DFT results

hybrid DFT (HSE06) run on CuNiO6Te2 [P21/m] finished: computed Eg = 2.67 eV
r²SCAN0 run on CsCl-type cesium fluoride finished: volume = 23.7 Å³/atom [experiment: CsF (Fm-3m): volume 27.11 Å³/atom (diffraction)]
hybrid DFT (HSE06) run on K2S2O7 [C2] finished: computed minimum direct energy gap = 7.22 eV
DFT (r2SCAN) run on Fe3Al [Fm-3m] finished: computed Eg = 0.00 eV [experiment: band gap 0 eV (metallic, no gap)]
hybrid DFT (HSE06) run on ScOF [I41md] finished: formation energy = -3.82 eV/atom
r²SCAN+U run on MnO13Te6 [R-3] finished: formation energy = -1.27 eV/atom
DFT (r2SCAN) run on AgAs2Cs2O7 [Imm2] finished: total magnetic moment per atom = 0.00 μ_B/atom
r²SCAN+rVV10 run on thallium gold sulfide TlAuS3 [C2/c] finished: volume = 24.7 Å³/atom
hybrid DFT (HSE06) run on rubidium barium osmium oxide Rb2BaOsO6 [R-3] finished: computed Eg = 2.29 eV
r²SCAN+rVV10 run on magnesium mercury arsenide Mg2HgAs2 [P3m1] finished: total magnetic moment per atom = 0.00 μ_B/atom
DFT-PBE run on indium tantalum fluoride InTaF6 [Fm-3m] finished: mass per unit volume = 3.17 g cm⁻³, energy above the lowest-energy combination of other phases = -101 meV atom⁻¹, atomization energy per atom = 5.12 eV/atom
r²SCAN+rVV10 run on hafnium vanadium telluride Hf2VTe2 [I4/mmm] finished: formation energy = -0.61 eV/atom